DFT results

| crystal | symmetry | functional | volume [Å^3/atom] | experimental value |
|---|---|---|---|---|
| orthorhombic HZO | Pmmn, #59 | MACE-MPA-0 (machine-learned potential) | 11.5 | - |
| tetragonal iron nickel gallium nitride FeNi5Ga2N2 | I4/mmm, #139 | PET-OMat-S (machine-learned potential) | 10.8 | - |
| ZrN | P63/mmc | PET-OMat-S (machine-learned potential) | 12.6 | ZrN (Fm-3m): volume 11.99 Å³/atom (diffraction) |
| orthorhombic SiGe | Pmma, #51 | PET-OMAD-S (machine-learned potential) | 21.2 | - |